DFT results

* Pb4SSe3 [C2/m]: r2SCAN-L (remark: doubtful: it includes the strain energy of another functional's geometry) heat of formation -0.68 eV/atom
* La2Cu2GeSn [P-6m2]: LDA (remark: doubtful: it includes the strain energy of another functional's geometry) heat of formation -0.58 eV/atom
* CrSrO4 [Imma]: r²SCAN heat of formation -2.45 eV/atom [measured: CrSrO4 (monoclinic, P21/c): formation enthalpy -1435 kJ/mol]
* Sn4TeS7 [P3m1]: r²SCAN (remark: doubtful: it includes the strain energy of another functional's geometry) heat of formation -0.45 eV/atom
* ZnCuOS [P3m1]: vdW-DF2 (remark: doubtful: it includes the strain energy of another functional's geometry) heat of formation -0.82 eV/atom
* CuAsO4 [C2/c]: HSE06 heat of formation -0.84 eV/atom
* Pd3Tl2SeS [R3m]: PBEsol heat of formation -0.37 eV/atom
* Ag3Cu2 [R-3m]: HSE06 (remark: doubtful: it includes the strain energy of another functional's geometry) heat of formation 0.08 eV/atom
* Sc2Ag2Al [Cmmm]: vdW-DF3-opt1 (remark: doubtful: it includes the strain energy of another functional's geometry) heat of formation -0.33 eV/atom
* CdMg2CaSe4 [I4/mmm]: PBEsol heat of formation -1.22 eV/atom
* FeMg3O4 [Pm-3m]: PBEsol heat of formation -2.31 eV/atom
* ZrHfS [Imm2]: r²SCAN heat of formation -1.21 eV/atom
* Al6Ir3Co3Ta4 [Fmm2]: PET-OMat-S (machine-learned potential) heat of formation -0.36 eV/atom
* Sn2Ta [Fddd]: optPBE-vdW (remark: doubtful: it includes the strain energy of another functional's geometry) heat of formation 0.02 eV/atom
* BiIrSr2O6 [P-1]: MACE-MPA-0 (machine-learned potential) (remark: not the ground state; doubtful) heat of formation -1.90 eV/atom
* Sn4HfSe10 [P-3m1]: SCAN+rVV10 (remark: doubtful: it includes the strain energy of another functional's geometry) heat of formation -0.57 eV/atom
* K2S3 [Cmc21]: PET-OMAD-S (machine-learned potential) heat of formation -0.84 eV/atom [measured: formation enthalpy -467 kJ/mol (at 298 K, from a table of recommended values)]
* Sn2Cd2PSb3 [C2]: vdW-DF3-opt2 heat of formation -0.01 eV/atom
* GaInMg4Rh6 [I4/mmm]: HSE06 heat of formation -0.72 eV/atom
* PbFeO3 [R-3]: rev-vdW-DF2 (remark: doubtful: it includes the strain energy of another functional's geometry) heat of formation -1.32 eV/atom
* Rh2ZrSc [Fm-3m]: r²SCAN heat of formation -0.95 eV/atom
* Ti3Rh2Pt2 [C2/m]: r²SCAN heat of formation -0.90 eV/atom
* ZrTaSe2Te2 [P-3m1]: LDA heat of formation -0.84 eV/atom
* perovskite ScSmO3: r²SCAN heat of formation -3.68 eV/atom
* Co2FeMnAs2 [Pmc21]: r²SCAN heat of formation -0.21 eV/atom
* Sr2La6Li3Mg [I4mm]: r²SCAN heat of formation 0.10 eV/atom
* Mn12La [I4/mmm]: r²SCAN (remark: doubtful) heat of formation 0.18 eV/atom
* MoTi4C5 [R-3m]: HSE06 heat of formation -0.84 eV/atom
* OsCs2Cl6 [Fm-3m]: MACE-MPA-0 (machine-learned potential) heat of formation -1.35 eV/atom
* AuKCl2 [C2/m]: PBEsol heat of formation -1.08 eV/atom
* MnSnSe4 [P2/m]: PET-OMat-S (machine-learned potential) (remark: doubtful: it includes the strain energy of another functional's geometry) heat of formation -0.39 eV/atom
* In6Ga6As11P [Amm2]: MACE-MPA-0 (machine-learned potential) heat of formation -0.22 eV/atom